Computed values

| compound | symmetry | case | functional | remark | result | expt. |
|---|---|---|---|---|---|---|
| orthorhombic GeSe | - | - | rev-vdW-DF2 | - | calculated lowest direct bandgap 0.889 eV | smallest direct gap 1.21 eV (orthorhombic layered, 300 K, photoreflectance) |
| Al5GaSb6 | Pm, monoclinic | neutral Sb vacancy (V_{Sb}) (site 3 of 6), 24 atoms per supercell, pure elements as reference | PBE+D3(BJ) | doubtful: it includes the strain energy of another functional's geometry | energy of formation 3.43 eV | - |
| rock-salt AgBr | Fm-3m, cubic | neutral interstitial Br (Br_{i}), 32-atom simulation cell, Ag-rich chemical potentials | DFT (PBE) | - | energy of formation 1.84 eV | - |
| AlO4Ta | C2/m, monoclinic | - | DFT (PBEsol) | - | E_f -3.03 eV per atom | - |
| BiCu | P6_3/mmc, hexagonal | - | DFT (PBEsol) | - | mean density of states in a window of roughly ±0.2 eV centred on EF 0.398 states/eV per atom; average Fermi velocity 8.931 10⁵ m/s | - |
| rock-salt CsI | - | (001)-oriented surface, thickness t = 11.5 Å | DFT (PBE) | - | specific surface energy 0.07 J/m2 | - |
| Cd4HgMg2Te8Zn | Imm2, orthorhombic | neutral Cd vacancy (V_{Cd}), 32 atoms per supercell, pure elements as reference | DFT (PBE) | doubtful | energy of formation 2.51 eV | - |
| InTe | R3m | neutral Te vacancy (site 2 of 2), under +1.2% of biaxial strain in the (0001) plane, 28-atom cell | PBE+D3(BJ) | - | calculated electronic gap between occupied and empty levels 0.027 eV | - |